DFT results

Within DFT-PBE, wurtzite CdS (remark: without LO-TO splitting) is found to have a highest optical phonon frequency at Γ of 280 cm⁻¹. Experiment gives CdS (F-43m) a highest zone-centre phonon of 246 cm⁻¹ (film, 4.1 nm, 100 K, in situ resonant Raman). Within DFT-PBEsol, InSc$_2$N$_3$ [P4/mmm] (remark: without LO-TO splitting) is found to have a highest optical phonon frequency at Γ of 622 cm⁻¹. Te-I (-2.4% biaxial strain in the (0001) plane) was studied in PBE+D4 (remark: without LO-TO splitting), where its highest optical phonon frequency at Γ equals 125 cm⁻¹. Experimentally, unstrained Te (P3221) has a highest zone-centre phonon of 141 cm⁻¹ (Raman at room temperature). WMoS2Se2 [P-6m2] (-3% biaxial strain in the (0001) plane) was studied in PBE+D3(BJ) (remark: without LO-TO splitting), where its highest optical phonon frequency at Γ equals 469 cm⁻¹. Within DFT-PBEsol, PdCo$_3$Fe$_4$ [Im-3m] (remark: without LO-TO splitting) is found to have a highest optical phonon frequency at Γ of 326 cm⁻¹. FeCoPtNi5 [P4/mmm] was studied in EAM (force field) (remark: without LO-TO splitting), where its highest optical phonon frequency at Γ equals 308 cm⁻¹. Si5Ge3 [P-43m] (at 1 GPa) was studied in GFN1-xTB (tight binding) (remark: without LO-TO splitting), where its highest optical phonon frequency at Γ equals 422 cm⁻¹. Within DFT-PBEsol, Li$_4$Nb$_3$Ti [Im-3m] (remark: without LO-TO splitting) is found to have a highest optical phonon frequency at Γ of 486 cm⁻¹.